Computed values

Formula, Symmetry, Functional, Result, experimental value
PdS2 (palladium disulfide), #14, r²SCAN+rVV10, volume 19.1 A^3/atom, PdS2 (Pbca): volume = 18.99 Å³/atom (diffraction)
Ca2Cu9Au, #187, DFT (r2SCAN), 300 K resistivity of 8-nm-wide square nanowires calculated with the r²SCAN functional 12.0 micro-ohm cm, -